Computed values

Q: What does HSE06+D3(BJ) give for CN2OS2 in P212121, No. 19 (under 2 GPa pressure)?
A: The computed bandgap energy is 3.20 eV.

Task: estimate the DFT-HSE06 result for Al4N3P in P3m1, No. 156.
Answer: θ_D from elastic constants 775.4 K

Q: What does DFT-r2SCAN give for MnP-type NiSi in Pnma (+1% uniaxial strain along [100])?
A: The density of states within about 0.2 eV of the Fermi energy is 0.238 states/eV per atom, the energy difference ΔE with respect to the unstrained lattice is 0.719 meV/atom and the longitudinal stress in uniaxial tension (+) or compression (−) is 2.081 GPa.

Task: estimate the DFT-HSE06 result for Al4PAs2Sb in I-42m, No. 121.
Answer: average volume per atom 23.7 Å^3/atom

Task: estimate the PET-OMat-S (machine-learned potential) result for Mg4PdTl in I422, No. 97.
Answer: B_0 53 GPa

Task: estimate the rVV10 result for Mo4S3SeTe4 in P3m1, No. 156 (-0.8% (0001) biaxial strain).
Answer: lowest zone-center optical phonon frequency (negative if imaginary) 15.18 cm⁻¹

Task: estimate the SevenNet-l3i5 (machine-learned potential) result for AgLaCoAl2 in P4/mmm.
Answer: formation energy from the elements -0.16 eV per atom

Q: What does DFT-PBEsol give for hcp Al in P63/mmc (remark: without LO-TO splitting)?
A: The highest phonon wavenumber at q = 0 (without LO–TO splitting) is 320 cm⁻¹.

Task: estimate the HISS result for LiLuZn in P-62m, No. 189.
Answer: computed bandgap energy 0.00 eV

Task: estimate the HSE06+D3(BJ) result for HfPt4Se9Te in P3m1, No. 156 (+1.6% (0001) biaxial strain).
Answer: computed bandgap energy 0.00 eV

Q: What does DFT-PBEsol give for Ra2ZnSO6 in Fm-3m, No. 225 (remark: doubtful: two programs disagree under PBEsol)?
A: The lowest zone-center optical phonon frequency (negative if imaginary) is -108.1 cm⁻¹.

Q: What does r2SCAN0+SOC give for Cd2ZnSTe2 in Cm?
A: The computed E_g (direct) is 2.327 eV.

Task: estimate the DFT-r2SCAN result for Ir2CoNi in C2/m, No. 12.
Answer: net magnetic moment μ 0.93 μB/atom

Q: What does WC give for KLaTl2I6 in R3, No. 146?
A: The lowest zone-center optical phonon frequency (negative if imaginary) is 22.91 cm⁻¹.

Task: estimate the DFT-PBEsol result for HfCu2Al in P63/mmc.
Answer: average volume per atom 14.8 Å^3/atom

Q: What does DFT-r2SCAN give for ZnAl2Se4 (zinc aluminum selenide) in I-42m, No. 121?
A: The lowest zone-center optical phonon frequency (negative if imaginary) is 92.00 cm⁻¹.

Task: estimate the LAK result for KLa2RuO6 in C2/m, No. 12 (remark: not the ground state).
Answer: net magnetic moment μ 0.30 μB/atom

Q: What does DFT-PBEsol give for In3AsSb2 in P3m1, No. 156?
A: The average volume per atom is 32.5 Å^3/atom.

Task: estimate the DFT-PBEsol result for YNi2P2 in P-3m1, No. 164 (constrained to the ScNi2P2 lattice).
Answer: phonon resistivity ρ_ph perpendicular to c at T = 300 K 18.73 μΩ cm, e-ph resistivity at 300 K (I ∥ c) 19.76 μΩ cm, electron-phonon coupling constant λ 0.389 and 300 K electron mean free path 6.837 nm

Q: What does DFT-PBEsol give for Cs2SrH4 in I4/mmm, No. 139 (constrained to the Cs2CaH4 lattice) (remark: without LO-TO splitting)?
A: The highest phonon wavenumber at q = 0 (without LO–TO splitting) is 1339 cm⁻¹.

Q: What does DFT-r2SCAN give for Ba2H3Br in P-3m1, No. 164?
A: The average volume per atom is 21.9 Å^3/atom.
As measured, it has a volume of 21.56 Å³/atom (diffraction).

Task: estimate the DFT-PBEsol result for Ru2SiGe3 in P3m1, No. 156 (constrained to the Sn2SiGe3 lattice) (remark: doubtful: a control may not isolate what it is meant to, or may not be quite as described).
Answer: density of states within about 0.2 eV of the Fermi energy 0.720 states/eV per atom, polarization-averaged intraband plasma energy 3.050 eV, intraband plasma frequency ω_p (E ∥ ab) 3.727 eV, c-axis unscreened plasma energy 0.372 eV, bulk resistivity × MFP, directional mean 19.41 10⁻¹⁶ Ω m² and resistivity–mean free path product in the basal plane 13.07 10⁻¹⁶ Ω m²

Task: estimate the SevenNet-0 (machine-learned potential) result for Zr2TiCu in P4/mmm, No. 123 (+1% (100) biaxial strain).
Answer: lowest zone-center optical phonon frequency (negative if imaginary) 94.26 cm⁻¹

Task: estimate the DFT-HSE06 result for VNi2Si2 in I4/mmm, No. 139.
Answer: computed bandgap energy 0.00 eV